DFT results

SrCa2Ir [Cmcm, no. 63]
functional: r2SCAN
ΔE_f: -0.3 eV per atom

HfSnSe2Te2 [C2/m, no. 12], (1 0 0) facet, 12.4 Å thick layer
functional: HSE06
DOS near E_F (about ±0.2 eV): 0.193 states/eV per atom

ScInGa2N4 [C2/m, no. 12], neutral N vacancy (VN) (next to 3 Ga, 1 In and 2 Sc), 32-atom supercell, elemental reference states
functional: r2SCAN
defect formation enthalpy ΔH_f: 3.2 eV

HfTa2Nb3C6 [P3m1, no. 156], neutral Ta vacancy (VTa) (site 1 of 2), 48-atom supercell, elemental reference states
functional: r2SCAN
defect formation enthalpy ΔH_f: 5.5 eV

L12 NbRu3 [Pm-3m, no. 221], Sc at the Nb position (ScNb), 1-in-8 replacement
functional: r2SCAN
remark: doubtful
energy of substitution: 0.4 eV

Zr2PdH2 [I4/mmm], (100) surface, 9.5 Å film
functional: r2SCAN
workfunction: 3.7 eV

Sc7AlN8 [Pmmm], neutral Sc vacancy (site 4 of 4), 32-atom cell, from the pure elements
functional: r2SCAN
defect formation enthalpy ΔH_f: 9.9 eV

ordered Cd0.75Zn0.25Te [Pm, no. 6], neutral Cd vacancy (VCd) (site 1 of 3), cell size N_atoms = 32
functional: PBEsol
remark: doubtful: the moment doesn't fit the electron count, so bands are partly filled on this k-mesh
total spin magnetic moment of the cell: 0.748 μB
maximum local spin moment: 0.102 μB

Y3Mn3S8 [R-3m, no. 166], Ni at the Mn position (NiMn) (4-fold site), 1-in-6 replacement
functional: vdW-DF2
remark: not the ground state
DOS near E_F (about ±0.4 eV): 0.310 states/eV per atom
spin polarization near the Fermi level: 11.41 %
total spin magnetic moment of the cell: 23.25 μB
maximum local spin moment: 4.363 μB

Cd3HgSe4 [Amm2]
functional: r2SCAN
crystallographic density D_x: 6.089 g/cm3
avg. NN distance r_NN: 2.661 Å
lattice parameter a: 4.355 Å
length of lattice vector b: 8.700 Å
c lattice constant: 12.29 Å
average distance from Se to its 4 nearest neighbors: 2.664 Å

Pd4Au5 [I4/mmm, no. 139]
functional: r2SCAN
DOS near E_F (about ±0.2 eV): 0.466 states/eV per atom

BaCrO4 [I41/a]
functional: HSE06
calculated largest gap near E_F: 4.209 eV
calculated E_gap (HOMO-LUMO): 4.209 eV
experimental value: BaCrO4 (Pnma): band gap = 2.63 eV (powder, UV-visible diffuse reflectance)

HfVO4 [C2/m]
functional: HSE06
ΔE_f: -3.1 eV per atom

PbCdSn2Se4 [P-1, no. 2], neutral Cu interstitial (Cu_i), 32-atom supercell, elemental reference states
functional: r2SCAN+rVV10+SOC
remark: doubtful: it includes the strain energy of another functional's geometry
defect formation enthalpy ΔH_f: 1.3 eV

Au2SnSb2 [R-3m]
functional: HSE06
calculated band gap: 0.0 eV

Ba3ZrRu2O9 [P63/mmc, no. 194], neutral Ba vacancy (VBa) (site 1 of 2), cell size N_atoms = 30
functional: r2SCAN
DOS near E_F (about ±0.4 eV): 0.453 states/eV per atom

Cs2NaVO4 [P21/m, no. 11], neutral Cs-on-Na antisite (Cs_Na), cell size N_atoms = 32
functional: r2SCAN
average outward displacement of the defect's nearest neighbors: 0.318 Å
largest host-atom relaxation distance: 0.869 Å

Y2CuTe [Cmcm, no. 63], (1 1 0) facet, 7.9 Å thick layer
functional: PBEsol
DOS near E_F (about ±0.2 eV): 1.087 states/eV per atom

Ti2Pd3 [Cmcm], (110) surface, 8.9 Å film
functional: HSE06
DOS near E_F (about ±0.2 eV): 0.564 states/eV per atom

Ga6AlP3As4 [Imm2, no. 44], neutral Al-on-P antisite (AlP) (site 3 of 3), cell size N_atoms = 28
functional: PBEsol
average outward displacement of the defect's nearest neighbors: 0.106 Å
largest host-atom relaxation distance: 0.108 Å

Mn2Fe2Co2GaAl [P-4m2, no. 115], neutral Mn vacancy (VMn) (site 2 of 2), cell size N_atoms = 32
functional: PBEsol+DMFT
largest long-lived d-shell local moment in the paramagnetic state: 2.803 μB
highest instantaneous on-site magnetic moment of the d electrons: 3.137 μB

hexagonal BaTiO3 [P63/mmc], Cu substituting for Ti (site 1 of 2), 1 in 6
functional: N12-SX
calculated E_gap (HOMO-LUMO): 0.000 eV
total spin magnetic moment of the cell: 1 μB
maximum local spin moment: 1.045 μB

SrNiH6 [R-3m, no. 166], neutral H vacancy (VH), cell size N_atoms = 32
functional: RS-DDH
calculated largest gap near E_F: 2.301 eV
calculated E_gap (HOMO-LUMO): 2.301 eV
total spin magnetic moment of the cell: 1 μB
maximum local spin moment: 0.567 μB

Ta7Mo, (100) thin film, roughly 9 Å in thickness, a {110} face of the cubic parent, outermost molybdenum substituted with tungsten
functional: r2SCAN
DOS near E_F (about ±0.2 eV): 1.116 states/eV per atom

SrCaU2O8 [P2/m, no. 10]
functional: r2SCAN
remark: doubtful
hole effective mass (harmonic mean over directions): 2.205 m_0

WMo3C4 [Pmn21], (100) surface, 5.8 Å film
functional: HSE06
workfunction: 4.4 eV

Sr6AuN [C2/m, no. 12], neutral native Sr interstitial (Sr_i), cell size N_atoms = 32
functional: rev-vdW-DF2
DOS near E_F (about ±0.4 eV): 0.799 states/eV per atom

Pb8Cd2Te3SSe6 [Pm, no. 6]
functional: PBEsol
crystallographic density D_x: 8.111 g/cm3
avg. NN distance r_NN: 2.959 Å
lattice parameter a: 7.504 Å
length of lattice vector b: 4.308 Å
c lattice constant: 17.74 Å
β (conventional cell): 98.32 °

cubic perovskite BaMoO3, Se at the Mo position (SeMo), 1-in-8 replacement
functional: r2SCAN+D3(BJ)
DOS near E_F (about ±0.4 eV): 0.359 states/eV per atom

Y4HfTiIr2Si4 [I-42m, no. 121]
functional: PBEsol
ΔE_f: -0.9 eV per atom

CoGa2Al6 [Immm]
functional: HSE06
remark: doubtful: it includes the strain energy of another functional's geometry
ΔE_f: -0.1 eV per atom

HfZrTi2S8 [C2/m, no. 12], freestanding sheet, 1 ML
functional: HISS
remark: doubtful
electron band mass: 0.48 m_0